DFT results

Q: What does r2SCAN+rVV10 give for Sn₄C₃Ge (#156) (remark: doubtful: it includes the strain energy of another functional's geometry)?
A: The energy of formation is 0.71 eV per atom.

Q: What does PBE give for GeHfCSn (#160)?
A: The energy of formation is 0.44 eV per atom.

Task: estimate the SevenNet-0 (machine-learned potential) result for Sn₅Cd₃O₈ (#8) (remark: doubtful: it includes the strain energy of another functional's geometry).
Answer: energy of formation -1.12 eV per atom

Q: What does PBEsol give for Ba₂SrIrO₆ (#225) (remark: not the ground state)?
A: The energy of formation is -2.12 eV per atom.

Task: estimate the AM05 result for Cu3Au-type ScPt₃ (remark: doubtful: it includes the strain energy of another functional's geometry).
Answer: energy of formation -1.04 eV per atom
As measured, it has a formation enthalpy of -380 kJ/mol.

Q: What does SevenNet-0+D3(BJ) (machine-learned potential) give for SrMgHfTiO₆ (#25)?
A: The energy of formation is -3.12 eV per atom.

Q: What does PBE give for delafossite CuInO2 (R-3m)?
A: The energy of formation is -1.18 eV per atom.

Q: What does PBE give for Sc₄YN₅ (#139)?
A: The energy of formation is -1.81 eV per atom.

Task: estimate the MS2 result for Suzuki-type Li6MgCl8 (Fm-3m).
Answer: energy of formation -1.94 eV per atom

Task: estimate the PBEsol result for VOSe (#31).
Answer: energy of formation -1.34 eV per atom

Task: estimate the PBE+D3(BJ) result for CuPt-ordered Ga2PAs (R3m) (remark: doubtful: it includes the strain energy of another functional's geometry).
Answer: energy of formation -0.35 eV per atom

Q: What does LDA give for YAg4In (F-43m)?
A: The energy of formation is -0.29 eV per atom.

Q: What does PBEsol give for GeSi₅ (#156)?
A: The energy of formation is 0.01 eV per atom.

Task: estimate the AM05 result for SrLa (#187).
Answer: energy of formation 0.11 eV per atom

Q: What does PBEsol give for TlNaBa2I6 (P4/mmm)?
A: The energy of formation is -1.33 eV per atom.

Q: What does TPSS give for TiNbAl2 (Pmmm)?
A: The energy of formation is -0.38 eV per atom.

Q: What does PBEsol give for HfZrSi₂O₈ (#21)?
A: The energy of formation is -3.02 eV per atom.

Task: estimate the r2SCAN+rVV10 result for Al₂Ge₄O₁₁ (#2) (remark: doubtful: it includes the strain energy of another functional's geometry).
Answer: energy of formation -2.22 eV per atom

Q: What does r2SCAN give for Tl2LiSbI6 (Fm-3m)?
A: The energy of formation is -0.78 eV per atom.

Q: What does revPBE give for HfO₂ (#60)?
A: The energy of formation is -3.39 eV per atom.
In experiments on HfO2 (phase not stated), the formation enthalpy is -271.1 kcal/mol (298 K).

Task: estimate the PET-MAD-S 1.6+D3(BJ) (machine-learned potential) result for ordered Ga₀.₆₂₅Al₀.₃₇₅S (#156).
Answer: energy of formation -0.94 eV per atom

Q: What does PBEsol give for La₂ScAlO₆ (#124)?
A: The energy of formation is -3.50 eV per atom.

Q: What does MACE-MPA-0 (machine-learned potential) give for ordered PtIn₁.₂₅Ga₀.₇₅ (#215)?
A: The energy of formation is -0.50 eV per atom.

Task: estimate the PBE+U result for KCr₃NbO₉ (#31).
Answer: energy of formation -2.28 eV per atom